First-principles data

At the r2SCAN level, HgNb2O6 in C2/m shows a field gradient Vzz (Nb) of -4.20 ×10²¹ V/m², a field gradient's asymmetry (Nb) of 0.52, a quadrupole coupling size (Nb) of 32.5 MHz and a highest NQR line (Nb) of 5.29 MHz.
According to r2SCAN, MnAlGe in Cm has an absorption of a small sphere in water (400 to 700 nm) of 9.0 μm²/μm³ and an absorption of a small sphere in water (700 to 1350 nm) of 3.5 μm²/μm³.
At the r2SCAN level, tetragonal Y2Mg3 in P4/mmm shows a net moment of 0.00 μB/atom.
At the r2SCAN level, tetragonal YTiIr2Ga in I-4m2 shows a plasma frequency of 3.75 eV, a rms Fermi velocity of 4.09 ×10⁵ m/s, a resistivity times mean free path of 15.0 ×10⁻¹⁶ Ω m², a lowest plasma frequency of 3.29 eV, a highest plasma frequency of 3.96 eV and a resistivity times mean free path along best axis of 13.0 ×10⁻¹⁶ Ω m².
According to HSE06, rhombohedral Ba2Nb15O32 in R-3 has a hole mass in the heaviest direction of 1.7 m_e, a hole density of states mass of 0.59 m_e and an effective density of valence states at 300 K of 1.1e+19 per cm³.
According to r2SCAN+rVV10, trigonal Bi2Se3 in P-3m1 has a shear modulus of 16.2 GPa, a Young's modulus of 41.8 GPa, a Poisson ratio of 0.29, a density of 7.36 g/cm³, a hydrostatic bulk modulus of 30.9 GPa and a universal anisotropy index of 1.2. Measurements on Bi2Se3 (R-3m) find a Young's modulus of 58.6 GPa (film, polycrystalline, (00l)-textured, nanoindentation) and a density of 7.7 g/cm³ (293 K). Measurements on Bi2Se3 (rhombohedral tetradymite, R-3m) find a bulk modulus of 53 GPa (300 K, high-pressure powder XRD).
At the r2SCAN+rVV10 level, cubic Sr3SnN in Pm-3m shows a reflectance (450 nm) of 26 %, a reflectance (550 nm) of 20 %, a reflectance (633 nm) of 13 % and a reflectance (650 nm) of 12 %.
According to r2SCAN, Nb8Al in Fmmm has a mean Bader basin volume (Nb) of 18.1 Å³ and a mean Bader basin volume (Al) of 15.4 Å³.
According to r2SCAN+rVV10, trigonal NaAgReCl6 in P-31c has a field gradient Vzz (Na) of 0.29 ×10²¹ V/m², a field gradient's asymmetry (Na) of 0.01, a quadrupole coupling size (Na) of 0.720 MHz, a highest NQR line (Na) of 0.360 MHz, a field gradient Vzz (Ag) of -0.116 ×10²¹ V/m² and a field gradient's asymmetry (Ag) of 0.41.
At the r2SCAN level, monoclinic SrNdAgS3 in C2/m shows a distance to the next valence band of 0.44 eV.
According to r2SCAN, orthorhombic YNbC2 in Pnma has a permittivity at 633 nm (ε1) of 4.3 and a permittivity at 633 nm (ε2) of 17.
According to r2SCAN, cubic Li2CdSn in Fm-3m has a plasma frequency of 6.61 eV, a rms Fermi velocity of 10.4 ×10⁵ m/s and a resistivity times mean free path of 12.1 ×10⁻¹⁶ Ω m².